Computed values

compound; space group; expt.; theory; remark; average volume per atom [Å3/atom]
InB5As6; Pm, monoclinic; -; DFT-PBE; -; 16.3
InGa2Al3Sb6; P31m, trigonal; -; DFT-PBE; -; 31.1
YScInAlN4; Pm; -; PET-MAD-S 1.6 (machine-learned potential); -; 11.7
InGaScAlO6; R3, rhombohedral; -; SevenNet-l3i5 (machine-learned potential); -; 10.9
face-centered cubic yttrium; -; Y (P63/mmc): volume 33.18 Å³/atom (diffraction); DFT (r2SCAN); -; 33.1
tetragonal Ba-122; I4/mmm, tetragonal; volume 20.43 Å³/atom (293 K, diffraction); DFT-PBE; doubtful; 19.8
Si7C; P-43m, cubic; -; PET-OMat-S (machine-learned potential); -; 17.5
In2AlGaN4; Pm, monoclinic; -; CHGNet 0.3.0 (machine-learned potential); -; 13.4